DFT results

compound & symmetry & case & functional & result & lab value \\
\hline
delafossite LaCuO2 & R-3m & - & GGA-PBEsol & elastic constant C33 206.3 GPa; elastic constant C44 10.44 GPa; Poisson's ratio (Voigt–Reuss–Hill average) 0.389 & - \\
Al2PAs & R3m, No. 160 & - & GGA-PBEsol & elastic constant C33 153.4 GPa; elastic constant C44 37.31 GPa; Poisson's ratio (Voigt–Reuss–Hill average) 0.273; calculated Vickers hardness (empirical relation) 6.406 GPa; longitudinal wave velocity of the polycrystalline aggregate 6.657 km s⁻¹; transverse wave speed c_T in a polycrystalline solid 3.721 km s⁻¹ & - \\
beta-KBiS2 & - & - & GGA-PBEsol & elastic constant C33 64.50 GPa; elastic constant C44 26.67 GPa; Poisson's ratio (Voigt–Reuss–Hill average) 0.254; longitudinal wave velocity of the polycrystalline aggregate 3.908 km s⁻¹; transverse wave speed c_T in a polycrystalline solid 2.244 km s⁻¹; Θ_D (elastic) 248.6 K & - \\
wurtzite ZnS & P6_3mc, No. 186 & at p = 8 GPa & GGA-PBEsol & elastic constant C33 189.6 GPa; elastic constant C44 25.71 GPa; Poisson's ratio (Voigt–Reuss–Hill average) 0.371; longitudinal wave velocity of the polycrystalline aggregate 5.813 km s⁻¹; transverse wave speed c_T in a polycrystalline solid 2.630 km s⁻¹; Θ_D (elastic) 339.0 K & ZnS (F-43m) at ambient pressure: transverse speed of sound 2.78 km/s (from the shear modulus and density); ZnS (P63mc) at ambient pressure: C33 138 GPa (single crystal, ultrasonic), C44 28.6 GPa, Poisson's ratio 0.31 (single crystal); ZnS (phase not stated) at ambient pressure: Debye temperature 336 K (from elastic constants extrapolated to 0 K); ZnS (sphalerite, F-43m) at ambient pressure: longitudinal speed of sound 5.38 km/s (isotropic polycrystalline average) \\
BN & P-6m2 & +1.5% biaxial strain in the (0001) plane & rev-vdW-DF2 & elastic constant C33 34.78 GPa; elastic constant C44 13.66 GPa; strain energy per atom 12.83 meV per atom; avg. in-plane stress (+ = tension) 15.03 GPa; Poisson's ratio (Voigt–Reuss–Hill average) 0.179 & unstrained BN (cubic, F-43m): Poisson's ratio 0.15 \\
BAsO4 & I-4, No. 82 & in the BPO4 lattice & GGA-PBEsol & elastic constant C33 119.2 GPa; elastic constant C44 57.76 GPa; Poisson's ratio (Voigt–Reuss–Hill average) 0.255; longitudinal wave velocity of the polycrystalline aggregate 5.686 km s⁻¹; transverse wave speed c_T in a polycrystalline solid 3.263 km s⁻¹; Θ_D (elastic) 490.4 K & - \\
B3N2As & I-4m2 & +0.8% biaxial strain in the (001) plane & GGA-PBEsol & elastic constant C33 499.2 GPa; elastic constant C44 246.4 GPa; strain energy per atom 1.764 meV per atom; avg. in-plane stress (+ = tension) 4.318 GPa; Poisson's ratio (Voigt–Reuss–Hill average) 0.155; longitudinal wave velocity of the polycrystalline aggregate 10.81 km s⁻¹ & - \\
Ge2Sn & I4_1/amd, No. 141 & - & GGA-PBEsol & elastic constant C33 88.95 GPa; elastic constant C44 41.81 GPa; Poisson's ratio (Voigt–Reuss–Hill average) 0.253; calculated Vickers hardness (empirical relation) 4.996 GPa; longitudinal wave velocity of the polycrystalline aggregate 4.272 km s⁻¹; transverse wave speed c_T in a polycrystalline solid 2.457 km s⁻¹ & - \\
B4 MgS & - & - & GGA-PBEsol & elastic constant C33 77.27 GPa; elastic constant C44 17.62 GPa; Poisson's ratio (Voigt–Reuss–Hill average) 0.362; longitudinal wave velocity of the polycrystalline aggregate 6.269 km s⁻¹; transverse wave speed c_T in a polycrystalline solid 2.917 km s⁻¹; Θ_D (elastic) 346.3 K & - \\
indium gallium nitride (InGaN2) & R3m, No. 160 & - & GGA-PBEsol & elastic constant C33 318.2 GPa; elastic constant C44 59.16 GPa; Poisson's ratio (Voigt–Reuss–Hill average) 0.304; calculated Vickers hardness (empirical relation) 10.57 GPa; longitudinal wave velocity of the polycrystalline aggregate 6.132 km s⁻¹; transverse wave speed c_T in a polycrystalline solid 3.256 km s⁻¹ & - \\
rhombohedral GeSe & - & - & GGA-PBEsol & elastic constant C33 57.29 GPa; elastic constant C44 44.69 GPa; Poisson's ratio (Voigt–Reuss–Hill average) 0.213; longitudinal wave velocity of the polycrystalline aggregate 4.079 km s⁻¹; transverse wave speed c_T in a polycrystalline solid 2.464 km s⁻¹; Θ_D (elastic) 290.0 K & - \\
wurtzite AlN & P63mc & - & GGA-PBEsol & elastic constant C33 357.4 GPa; elastic constant C44 110.8 GPa; Poisson's ratio (Voigt–Reuss–Hill average) 0.253; longitudinal wave velocity of the polycrystalline aggregate 10.54 km s⁻¹; transverse wave speed c_T in a polycrystalline solid 6.060 km s⁻¹; Θ_D (elastic) 915.7 K & C33 395 GPa (wurtzite), C44 118 GPa (hexagonal, single crystal, 298 K), Poisson's ratio 0.237 (ceramic), longitudinal speed of sound 10400 m/s (single crystal, thickness extensional mode), transverse speed of sound 6333 m/s (wurtzite), Debye temperature 1150 K (wurtzite) \\
titanium hafnium carbide (TiHfC2) & I4_1/amd, No. 141 & - & r²SCAN & elastic constant C33 513.0 GPa; elastic constant C44 179.8 GPa; Poisson's ratio (Voigt–Reuss–Hill average) 0.201; longitudinal wave velocity of the polycrystalline aggregate 7.372 km s⁻¹; transverse wave speed c_T in a polycrystalline solid 4.512 km s⁻¹; Θ_D (elastic) 659.4 K & - \\
intermetallic AgAuSn & I4/mmm, No. 139 & - & GGA-PBE & elastic constant C33 102.6 GPa; elastic constant C44 24.26 GPa; Poisson's ratio (Voigt–Reuss–Hill average) 0.397; longitudinal wave velocity of the polycrystalline aggregate 3.057 km s⁻¹; transverse wave speed c_T in a polycrystalline solid 1.266 km s⁻¹; Θ_D (elastic) 154.9 K & - \\
yttrium palladium silicide (YPd2Si2) & I4/mmm, No. 139 & - & GGA-PBEsol & elastic constant C33 235.7 GPa; elastic constant C44 72.14 GPa; Poisson's ratio (Voigt–Reuss–Hill average) 0.322; longitudinal wave velocity of the polycrystalline aggregate 5.581 km s⁻¹; transverse wave speed c_T in a polycrystalline solid 2.860 km s⁻¹; Θ_D (elastic) 373.6 K & - \\
alpha-Ti & P63/mmc & - & GGA-PBEsol & elastic constant C33 196.9 GPa; elastic constant C44 41.44 GPa; Poisson's ratio (Voigt–Reuss–Hill average) 0.332; longitudinal wave velocity of the polycrystalline aggregate 6.123 km s⁻¹; transverse wave speed c_T in a polycrystalline solid 3.068 km s⁻¹; Θ_D (elastic) 401.4 K & C33 181 GPa (hcp), C44 46.5 GPa (α (hcp), single crystal, 298 K), Poisson's ratio 0.32 (polycrystal, 295 K), longitudinal speed of sound 6100 m/s (typical value), transverse speed of sound 3182 m/s (293 K), Debye temperature 425 K (calorimetric, low-temperature specific heat) \\
KYS2 & R-3m & at 4 GPa & GGA-PBEsol & elastic constant C33 98.92 GPa; elastic constant C44 41.91 GPa; Poisson's ratio (Voigt–Reuss–Hill average) 0.266; longitudinal wave velocity of the polycrystalline aggregate 5.737 km s⁻¹; transverse wave speed c_T in a polycrystalline solid 3.242 km s⁻¹; Θ_D (elastic) 376.3 K & - \\
aluminum gallium nitride (Al2GaN3) & P-3m1, No. 164 & - & GGA-PBEsol & elastic constant C33 619.1 GPa; elastic constant C44 165.6 GPa; Poisson's ratio (Voigt–Reuss–Hill average) 0.192; longitudinal wave velocity of the polycrystalline aggregate 9.850 km s⁻¹; transverse wave speed c_T in a polycrystalline solid 6.082 km s⁻¹; Θ_D (elastic) 972.9 K & - \\
hcp Mg & - & - & GGA-PBE & elastic constant C33 70.38 GPa; elastic constant C44 22.05 GPa; free-carrier plasma energy averaged over all directions 7.797 eV; ω_p (basal plane) 7.594 eV; Drude ħω_p (c-axis component) 8.189 eV; orientationally averaged ρλ figure of merit 9.573 10⁻¹⁶ Ω m² & C33 61.5 GPa (single crystal), C44 16.8 GPa (hexagonal, single crystal) \\
geikielite (MgTiO3) & - & - & GGA-PBEsol & elastic constant C33 270.6 GPa; elastic constant C44 82.36 GPa; Poisson's ratio (Voigt–Reuss–Hill average) 0.281; longitudinal wave velocity of the polycrystalline aggregate 8.686 km s⁻¹; transverse wave speed c_T in a polycrystalline solid 4.795 km s⁻¹; Θ_D (elastic) 733.5 K & longitudinal speed of sound 8.38 km/s (ilmenite structure, polycrystal), transverse speed of sound 4.49 km/s (ilmenite structure, polycrystal), Debye temperature 687 K (from elastic constants, from the density and sound velocities measured by Liebermann) \\
tantalum vanadium molybdenum phosphide (TaVMoP3) & P3m1, No. 156 & - & GGA-PBEsol & elastic constant C33 435.7 GPa; elastic constant C44 202.3 GPa; free-carrier plasma energy averaged over all directions 3.389 eV; ω_p (basal plane) 3.509 eV; Drude ħω_p (c-axis component) 3.135 eV; orientationally averaged ρλ figure of merit 17.22 10⁻¹⁶ Ω m² & - \\
AlB2-type ScB2 & P6/mmm, No. 191 & - & GGA-PBEsol & elastic constant C33 381.9 GPa; elastic constant C44 195.3 GPa; Poisson's ratio (Voigt–Reuss–Hill average) 0.123; longitudinal wave velocity of the polycrystalline aggregate 11.21 km s⁻¹; transverse wave speed c_T in a polycrystalline solid 7.351 km s⁻¹; Θ_D (elastic) 1118 K & Debye temperature 550 K (calorimetric, low temperature, acoustic modes only convention, low-temperature heat capacity) \\
GaBP2 & P-4m2, No. 115 & - & GGA-PBEsol & elastic constant C33 229.4 GPa; elastic constant C44 100.6 GPa; Poisson's ratio (Voigt–Reuss–Hill average) 0.213; calculated Vickers hardness (empirical relation) 12.66 GPa; longitudinal wave velocity of the polycrystalline aggregate 7.752 km s⁻¹; transverse wave speed c_T in a polycrystalline solid 4.680 km s⁻¹ & - \\
khatyrkite (Al2Cu) & - & at p = 3 GPa & GGA-PBEsol & elastic constant C33 214.3 GPa; elastic constant C44 31.81 GPa; Poisson's ratio (Voigt–Reuss–Hill average) 0.329; longitudinal wave velocity of the polycrystalline aggregate 6.319 km s⁻¹; transverse wave speed c_T in a polycrystalline solid 3.188 km s⁻¹; Θ_D (elastic) 440.4 K & Al2Cu (I4/mcm) at ambient pressure: Poisson's ratio 0.34, Debye temperature 402 K (single crystal, from elastic constants, pulse-echo-overlap elastic constants at 4.2 K) \\
alpha-GaN & - & at p = 6 GPa & GGA-PBEsol & elastic constant C33 415.0 GPa; elastic constant C44 91.02 GPa; Poisson's ratio (Voigt–Reuss–Hill average) 0.287; longitudinal wave velocity of the polycrystalline aggregate 7.554 km s⁻¹; transverse wave speed c_T in a polycrystalline solid 4.130 km s⁻¹; Θ_D (elastic) 615.7 K & GaN (P63mc): Poisson's ratio 0.23 (biaxial strain, survey of literature data, x-ray lattice strain); GaN (P63mc) at ambient pressure: C33 398 GPa (single crystal, 300 K), longitudinal speed of sound 7.8 km/s (from the single-crystal elastic constants), transverse speed of sound 4.444 km/s (single crystal, average of measured single-crystal elastic constants), Debye temperature 600 K (298 K); GaN (wurtzite, P63mc) at ambient pressure: C44 105 GPa \\
yttrium scandium aluminum nitride (YScAlN3) & P3m1, No. 156 & - & GGA-PBEsol & elastic constant C33 428.8 GPa; elastic constant C44 125.0 GPa; Poisson's ratio (Voigt–Reuss–Hill average) 0.248; longitudinal wave velocity of the polycrystalline aggregate 8.571 km s⁻¹; transverse wave speed c_T in a polycrystalline solid 4.960 km s⁻¹; Θ_D (elastic) 731.5 K & - \\
InBPSb & R3m, No. 160 & -1.5% equibiaxial strain in (0001) & GGA-PBEsol & elastic constant C33 196.1 GPa; elastic constant C44 36.79 GPa; strain energy per atom 5.559 meV per atom; avg. in-plane stress (+ = tension) -2.685 GPa; Poisson's ratio (Voigt–Reuss–Hill average) 0.263; longitudinal wave velocity of the polycrystalline aggregate 5.195 km s⁻¹ & - \\
calcium nickel silicide (CaNi2Si2) & I4/mmm, No. 139 & - & GGA-PBEsol & elastic constant C33 183.0 GPa; elastic constant C44 67.53 GPa; Poisson's ratio (Voigt–Reuss–Hill average) 0.284; longitudinal wave velocity of the polycrystalline aggregate 6.372 km s⁻¹; transverse wave speed c_T in a polycrystalline solid 3.502 km s⁻¹; Θ_D (elastic) 472.0 K & - \\
Nb2TaRu3 & P4/mmm & - & GGA-PBEsol & elastic constant C33 328.0 GPa; elastic constant C44 60.78 GPa; free-carrier plasma energy averaged over all directions 5.439 eV; ω_p (basal plane) 5.643 eV; Drude ħω_p (c-axis component) 5.005 eV; orientationally averaged ρλ figure of merit 7.602 10⁻¹⁶ Ω m² & - \\
Nb4CN3 & P4/mmm, No. 123 & - & r²SCAN & elastic constant C33 677.8 GPa; elastic constant C44 107.5 GPa; Poisson's ratio (Voigt–Reuss–Hill average) 0.284; longitudinal wave velocity of the polycrystalline aggregate 8.097 km s⁻¹; transverse wave speed c_T in a polycrystalline solid 4.447 km s⁻¹; Θ_D (elastic) 666.3 K & - \\
sodium lithium cobalt oxide (NaLiCo2O4) & R-3m, No. 166 & (1,1) superlattice & GGA-PBEsol & elastic constant C33 227.5 GPa; elastic constant C44 66.21 GPa; Poisson's ratio (Voigt–Reuss–Hill average) 0.256; longitudinal wave velocity of the polycrystalline aggregate 7.355 km s⁻¹; transverse wave speed c_T in a polycrystalline solid 4.214 km s⁻¹; Θ_D (elastic) 680.1 K & - \\
strontium zinc arsenide (SrZn2As2) & P-3m1, No. 164 & - & GGA-PBE & elastic constant C33 98.56 GPa; elastic constant C44 24.24 GPa; Poisson's ratio (Voigt–Reuss–Hill average) 0.253; longitudinal wave velocity of the polycrystalline aggregate 4.276 km s⁻¹; transverse wave speed c_T in a polycrystalline solid 2.458 km s⁻¹; Θ_D (elastic) 286.0 K & - \\